Calculated properties

Within LDA, Mg₂Si (Fm3̄m, cubic) is found to have a volume of 20.8 Å³ per atom. Measurements on it find a volume of 21.22 Å³/atom (diffraction). AuLiTe (F4̄3m, cubic) was studied in PET-MAD-S 1.6 (machine-learned potential) (remark: without LO-TO splitting), where its top optical phonon equals 211 cm⁻¹. Within HSE06, delta-Al₃Ni₂ (-3% uniaxial strain along [11-20]) is found to have a volume of 13.3 Å³ per atom. Within AM05, Al₈HfZr₃ (P3m1, trigonal) is found to have a density of states within about 0.4 eV of the Fermi level of 0.377 states/eV per atom. GaLiSe₄Zn₂ (I4̄2m, tetragonal) was studied in MACE-MPA-0 (machine-learned potential), where its bulk modulus equals 46 GPa. Cd₅S₄Se₂Zn (Pmm2, orthorhombic) was studied in PBEsol (remark: doubtful), where its mean electronic relative permittivity equals 6.905 and its long-wavelength refractive index (mean over directions) equals 2.628. CaGe₂NiRh (I4̄m2, tetragonal) was studied in SOGGA, where its density of states within about 0.2 eV of the Fermi level equals 0.596 states/eV per atom. Within PBEsol, Ag₂BeBr₂I₂ (Fmm2, orthorhombic) (remark: doubtful) is found to have a hole mass (harmonic mean over directions) of 0.725 m_e. Within PBEsol, CuO (P4₂/mmc, tetragonal) (-1.6% uniaxial strain along [100]) is found to have a lowest optical phonon at the zone centre (negative if imaginary) of 171.9 cm⁻¹. AgY₄Zn (P4/mmm, tetragonal) was studied in PBEsol, where its bulk modulus equals 55 GPa. Ca₂PbSe₃ (P3̄m1, trigonal) was studied in PBEsol, where its energy of formation equals -1.53 eV per atom. As₂NaO₇Y (C2, monoclinic) (-1% uniaxial strain along [100]) was studied in DSH, where its theoretical smallest direct gap equals 8.223 eV. Within LDA, Ta2HfNbC2 (P-1) is found to have a density of states within about 0.4 eV of the Fermi level of 0.435 states/eV per atom. PSiTe₂Zr₂ (P4̄m2, tetragonal) was studied in r²SCAN+D3(BJ), where its energy of formation equals -1.04 eV per atom. AgAl₂Ti (P6̄m2, hexagonal) was studied in PET-OMAD-S (machine-learned potential), where its volume equals 16.0 Å³ per atom. Within r²SCAN, CNb₂ (P4₂/mnm, tetragonal) is found to have a density of 7.678 g/cm³, a mean distance to the nearest neighbour of 2.154 Å, a lattice constant a of 5.159 Å, a lattice constant c of 3.215 Å and a mean distance from the Nb site to its 3 nearest neighbours of 2.181 Å. Experiment gives CNb2 (phase not stated) a density of 7.83 g/cm³. Within HSE06, B₂FeV (Amm2, orthorhombic) (at 10 GPa) is found to have a density of states within about 0.2 eV of the Fermi level of 0.232 states/eV per atom, a spin polarisation near the Fermi level of 10.37 % and a largest spin moment on one atom of 2.725 μB. La₂MnNZn (P4/mmm, tetragonal) was studied in v2-sregTM, where its theoretical band gap equals 0.00 eV. Within r²SCAN+D3(BJ), GaIn₃SSe₃ (Cm, monoclinic) (at 2 GPa) is found to have a longest distance from Ga to its first shell of neighbours of 2.611 Å and a change in volume of -5.812 %. BAl2N3 (Cmc21) was studied in HISS, where its theoretical band gap equals 6.84 eV. Within MACE-MPA-0+D3(BJ) (machine-learned potential), Al₅As₆In₂Sb (R3m, rhombohedral) (-0.75% biaxial strain in the (0001) plane) is found to have a volume of 24.6 Å³ per atom. Within PBEsol, AgInMnZn (P4mm, tetragonal) (remark: doubtful: it relaxed to a cell whose proportions differ from the given one's by over 8%) is found to have an elastic constant C12 of 56.30 GPa, an elastic constant C13 of 82.21 GPa, an elastic constant C33 of 119.1 GPa, an elastic constant C44 of 48.07 GPa, a largest spin moment on one atom of 2.923 μB and a Poisson's ratio (Hill average) of 0.329. Within HSE06, Mg4ZnS4Se (R3m) is found to have a theoretical smallest direct gap of 3.288 eV. Ba₄MgSn (P4/mmm, tetragonal) was studied in WC+SOC, where its density of states within about 0.2 eV of the Fermi level equals 0.820 states/eV per atom.